{"compound": "ZnY2SnN4", "space_group": "I-42m", "method": "hybrid DFT (HSE06)", "calculated smallest direct gap [eV]": 2.673, "hole mass (harmonic mean over directions) [m_e]": 1.053}
{"compound": "Zn2Hg2Se3S", "space_group": "Pm", "method": "DFT (LDA)", "calculated smallest direct gap [eV]": 0.268}
{"compound": "Sr3WO6", "space_group": "C2/m", "method": "r²SCAN0", "calculated smallest direct gap [eV]": 5.673}
{"compound": "GaSb2Se", "space_group": "C2/m", "method": "hybrid DFT (HSE06)", "calculated smallest direct gap [eV]": 0.926}
{"compound": "Ti2Pt2S6TeSe", "space_group": "P1", "method": "r²SCAN50", "calculated smallest direct gap [eV]": 3.167}
{"compound": "Hg2SiTe4", "space_group": "I-42m", "method": "hybrid DFT (HSE06)", "calculated smallest direct gap [eV]": 1.401}
{"compound": "HfTiSnS6", "space_group": "R-3", "system": "+1.5% uniaxial strain parallel to [11-20]", "method": "HSE06+D3", "calculated smallest direct gap [eV]": 1.538, "energy relative to the unstrained cell [meV/atom]": 1.620, "uniaxial stress, positive in tension [GPa]": 1.681}
{"compound": "C20H8S2", "space_group": "P21/c", "method": "SCC-DFTB+LJ (tight binding)", "calculated smallest direct gap [eV]": 2.235}
{"compound": "SrCu2O2", "space_group": "I41/amd", "method": "DFT (PBEsol)", "calculated smallest direct gap [eV]": 1.758, "measured": "band gap = 3.3 eV"}
{"compound": "HfGeN2O", "space_group": "Cc", "system": "(001) plane strained biaxially by -1%", "method": "evGW0@PBEsol", "calculated smallest direct gap [eV]": 5.046}
{"compound": "NaLiCa2Br6", "space_group": "R3", "system": "in the NaLiCa2Cl6 lattice", "method": "vdW-DF2", "calculated smallest direct gap [eV]": 4.962}
{"compound": "AgAlSiTe4", "space_group": "I-4", "system": "+1.6% uniaxial strain parallel to [001]", "method": "B1WC", "calculated smallest direct gap [eV]": 2.470, "energy relative to the unstrained cell [meV/atom]": 0.759, "uniaxial stress, positive in tension [GPa]": 0.548}